{"formula": "half-Heusler HoNiSb", "xc": "vdW-DF-cx", "heat of formation [eV per atom]": -0.94}
{"formula": "MnP-type platinum monogermanide", "sg": "Pnma", "xc": "BEEF-vdW, with its ensemble's spread", "heat of formation [eV per atom]": -0.41, "measured": "formation enthalpy -0.4705 eV/atom (direct synthesis calorimetry)"}
{"formula": "Li2Mo2O5(SeO3)2", "sg": "Pmn21", "xc": "PBE+U", "heat of formation [eV per atom]": -1.76}
{"formula": "B2 ScPt", "sg": "Pm-3m", "xc": "RPBE", "heat of formation [eV per atom]": -1.20, "measured": "formation enthalpy -209.6 kJ/mol"}
{"formula": "α-molybdic anhydride", "xc": "DFT-r2SCAN", "heat of formation [eV per atom]": -2.05, "measured": "formation enthalpy -754.3 kJ/mol, or -1.954 eV/atom"}
{"formula": "beta-trigermanium tetranitride", "xc": "BEEF-vdW, with its ensemble's spread", "heat of formation [eV per atom]": 0.05, "measured": "Ge3N4 (phase not stated): formation enthalpy -65.3 kJ/mol, or -0.0967 eV/atom (298 K)"}
{"formula": "α-germanium(II) telluride", "xc": "DFT-PBE", "heat of formation [eV per atom]": -0.09, "measured": "formation enthalpy -33.5 kJ/mol"}
{"formula": "Pr3Ga3Ge2O10S3", "sg": "P-62c", "xc": "MS2", "heat of formation [eV per atom]": -2.20}
{"formula": "PrPt2", "sg": "Fd-3m", "xc": "PBE+D3", "heat of formation [eV per atom]": -1.00}
{"formula": "Fe2Mo3O8", "sg": "P63mc", "xc": "vdW-DF3-opt2", "heat of formation [eV per atom]": -1.82}
{"formula": "AlB2-type VB2", "sg": "P6/mmm", "xc": "r2SCAN+D4", "heat of formation [eV per atom]": -0.82, "measured": "formation enthalpy -48.7 kcal/mol (298 K)"}
{"formula": "LiCu3TiS4", "sg": "P-43m", "xc": "LAK", "heat of formation [eV per atom]": -1.01}